When wurtzite Al0.75Sc0.25N with Ga on 8.33% of the cation sites ((0001) film at -1% biaxial strain, one quasi-random Al32Sc12Ga4N48 cell) is calculated with r²SCAN (remark: not checked against measurements), the lattice constant a is 3.195 Å and the unit-cell parameter c is 5.086 Å.

When Lu/Ta co-substituted Pca2₁ HfO₂ (Lu on 12.5% of cation sites, Ta on 12.5% of cation sites) (zero stress, one Hf₂₄Lu₄Ta₄O₆₄ special quasirandom structure (SQS)) is calculated with LDA (remark: not checked against measurements), the lattice constant a is 5.185 Å, the cell parameter b is 4.983 Å and the unit-cell parameter c is 5.006 Å.

When AlN with dual cation substitution by Mg (8.33%) and Ti (8.33%) in the layered-hexagonal (h-BN-type) phase, layers held planar (Al₄₀Mg₄Ti₄N₄₈ SQS supercell, one configuration, coherent with wurtzite (0001) at 0% biaxial strain) is calculated with r²SCAN (remark: not checked against measurements), the lattice constant a is 3.151 Å and the unit-cell parameter c is 4.418 Å.

We ran LDA on wurtzite-structure AlN containing 4.17 at.% zinc and 4.17 at.% titanium relative to total cations (zero stress, one Al₄₄Zn₂Ti₂N₄₈ special quasirandom structure (SQS)) (remark: not checked against measurements) and found that its lattice constant a is 3.102 Å and its unit-cell parameter c is 4.953 Å.

When sphalerite-type Al₀.₇₅Sc₀.₂₅N with Zn and Si occupying 2.08% and 2.08% of the cation sublattice, respectively (zero stress, one Al₃₄Sc₁₂SiZnN₄₈ special quasirandom structure (SQS)) is calculated with r²SCAN (remark: not checked against measurements), the lattice constant a is 4.496 Å.

We ran PBEsol on Pca2₁ ZrO₂ with 6.25% Al on cation sites, compensated by vacancies on 1.56% of O sites ((111)-oriented film at +1% biaxial strain, single Zr₃₀Al₂O₆₃ special quasirandom structure) (remark: not checked against measurements) and found that its lattice constant a is 5.269 Å, its cell parameter b is 5.045 Å and its unit-cell parameter c is 5.062 Å.

When layered hexagonal (held flat) AlN with Zn on 4.17% of the cation sites and V on 2.08% of the cation sites (stress-free, one quasi-random Al45Zn2VN48 cell) is calculated with r2SCAN+rVV10 (remark: not checked against measurements), the lattice constant a is 3.293 Å and the unit-cell parameter c is 4.166 Å.

When Sc-doped layered hexagonal AlN (41.7% of cation sites, layers held flat) (Al₂₈Sc₂₀N₄₈ SQS supercell, one configuration, coherent with wurtzite (0001) at +1% biaxial strain) is calculated with PBEsol (remark: not checked against measurements), the lattice constant a is 3.351 Å and the unit-cell parameter c is 4.414 Å.

When o-ZrO₂ (Pca2₁, polar) with 1.56% of O sites vacant and uncompensated ((001)-oriented film, -2% biaxial strain, Zr₃₂O₆₃ supercell) is calculated with LDA (remark: not checked against measurements), the lattice constant a is 5.108 Å, the cell parameter b is 4.916 Å and the unit-cell parameter c is 5.097 Å.

When polar orthorhombic (Pca21) HfO2 with Se on 6.25% of the anion sites (Hf₃₂O₆₀Se₄ supercell, zero stress) is calculated with r²SCAN (remark: not checked against measurements), the lattice constant a is 5.312 Å, the cell parameter b is 5.135 Å and the unit-cell parameter c is 5.128 Å.

When wurtzite GaN doped with Zr (6.25% of cation sites), charge-compensated by cation vacancies (2.08% of cation sites) (zero stress, one Ga₄₄Zr₃N₄₈ special quasirandom structure (SQS)) is calculated with HSE06 (remark: not checked against measurements), the lattice constant a is 3.215 Å and the unit-cell parameter c is 5.197 Å.

We ran RPBE on CrB-type YSi in Cmcm and found that its a is 4.3102 Å, its cell parameter along the b axis is 10.6399 Å and its c-axis length is 3.8672 Å. When it is measured, a = 4.251, b = 10.526, c = 3.826 Å (on the paper's own axes).

When a periodic (101) heterostructure of rutile-structured TiO₂ and SiO₂ (1/1 cation-plane sequence, zero-stress P21 structure, undistorted rutile reference frame) is calculated with PBEsol (remark: not checked against measurements), the a is 4.330 Å, the unit-cell edge length b is 4.386 Å, the c-axis length is 2.861 Å, the unit-cell volume per formula unit (V/Z) is 27.17 Å3 and the greatest deviation of any interaxial angle from 90° is 0.8 deg.

We ran r²SCAN on klockmannite CuSe in P63/mmc and found that its a is 3.986 Å and its c-axis length is 17.346 Å. Experiment gives it a = 3.94, c = 17.25 Å (klockmannite, approximately B18 type, subcell; superstructure a'=12a).

When yttrium-doped AlN, rocksalt phase, doping level 16.7% of cation sites (zero stress, one Al₄₀Y₈N₄₈ special quasirandom structure (SQS)) is calculated with PBEsol (remark: not checked against measurements), the lattice constant a is 4.230 Å.

We ran r2SCAN+rVV10 on Pca2₁ ZrO₂ with 6.25% Sn on the cation sites (zero stress, one Zr₃₀Sn₂O₆₄ special quasirandom structure (SQS)) (remark: not checked against measurements) and found that its lattice constant a is 5.275 Å, its cell parameter b is 5.057 Å and its unit-cell parameter c is 5.083 Å.